Calculated properties

We ran PET-OMAD-S (machine-learned potential) on tetragonal BeCu<sub>2</sub>Br<sub>4</sub> (#121) and found that its volume is 23.0 Å³ per atom.
We ran MACE-MPA-0 (machine-learned potential) on monoclinic AcLaTl<sub>2</sub>Se<sub>2</sub>S<sub>2</sub> (#10) and found that its volume is 32.5 Å³ per atom.
When Nb5Mo3 (P4/mmm) (at 3 GPa) is calculated with HSE12s, the volume is 16.5 Å³ per atom.
When B2 RbH is calculated with SevenNet-l3i5+D3(BJ) (machine-learned potential), the volume is 23.0 Å³ per atom. Experiment gives RbH (Fm-3m) a volume of 27.35 Å³/atom (298 K, diffraction).
When zinc-blende ZnSe (+1.5% uniaxial deformation along [110]) is calculated with PBEsol, the volume is 22.4 Å³ per atom. In experiments on unstrained ZnSe (F-43m), the volume is 22.76 Å³/atom (diffraction).
We ran PBEsol on tetragonal Sc<sub>4</sub>HfTaCo<sub>6</sub> (#139) and found that its volume is 14.7 Å³ per atom.
When ZrTi2CuGa2 (I4/mmm) is calculated with HSE06, the volume is 16.1 Å³ per atom.
When monoclinic Pd<sub>5</sub>Sn (#5) is calculated with r²SCAN, the volume is 15.6 Å³ per atom.
We ran r²SCAN on GeSiC (P3m1) (at 12 GPa) and found that its volume is 13.0 Å³ per atom.
When Sc2SnSb (R-3m) is calculated with HSE06, the volume is 25.3 Å³ per atom.
We ran PET-OMAD-S (machine-learned potential) on rhombohedral ordered Ge<sub>0.25</sub>Si<sub>0.75</sub> (#160) (-1.6% (0001) biaxial strain) and found that its volume is 20.1 Å³ per atom.
We ran CHGNet 0.3.0 (machine-learned potential) on orthorhombic TiFeO<sub>3</sub> (#38) and found that its volume is 12.2 Å³ per atom. In the lab, TiFeO3 (R-3) shows a volume of 10.53 Å³/atom (diffraction).
We ran r²SCAN on triclinic Ru<sub>3</sub>As<sub>7</sub>P<sub>5</sub> (#1) (+2% uniaxial deformation along [010]) and found that its volume is 17.8 Å³ per atom.
We ran PET-OMAD-S (machine-learned potential) on rhombohedral AuScS<sub>2</sub> (#166) and found that its volume is 21.9 Å³ per atom.
We ran HSE06+D3 on monoclinic ordered SiTe<sub>0.5</sub>S<sub>1.5</sub> (#8) and found that its volume is 29.7 Å³ per atom.
When Sc3HfTa2P6 (C2/m) is calculated with N12, the volume is 16.3 Å³ per atom.
We ran r2SCAN+SOC on cubic LiMoOsAl (#216) (-2.4% (001) biaxial strain) and found that its volume is 13.5 Å³ per atom.
When orthorhombic ordered Cd<sub>0.2</sub>Hg<sub>0.6</sub>Zn<sub>0.2</sub>S (#44) (P = 2 GPa) is calculated with PET-MAD-S 1.6 (machine-learned potential), the volume is 23.8 Å³ per atom.
When tetragonal ZnAl<sub>2</sub>SnN<sub>4</sub> (#82) is calculated with PET-MAD-S 1.6+D3(BJ) (machine-learned potential), the volume is 11.7 Å³ per atom.
When tetragonal TiAuGa<sub>2</sub> (#123) is calculated with PBEsol, the volume is 15.6 Å³ per atom.
We ran r2SCAN+D3(BJ) on AsOF (Pna21) (+2% uniaxial strain along [001]) and found that its volume is 16.9 Å³ per atom.
When trigonal ordered HgSi<sub>0.25</sub>Ge<sub>0.75</sub>Te (#156) (-0.75% (0001) biaxial strain) is calculated with r²SCAN, the volume is 28.2 Å³ per atom.
We ran r²SCAN on tetragonal In<sub>5</sub>Ga<sub>2</sub>Sb<sub>7</sub> (#119) and found that its volume is 33.4 Å³ per atom.
When trigonal CsScBiH (#156) is calculated with SCAN0, the volume is 34.4 Å³ per atom.